[PBEsol] LiBO2 (P21/c): calculated smallest direct gap = 5.489 eV [lab value: optical gap = 7.56 eV (vacuum-UV transmission cutoff)]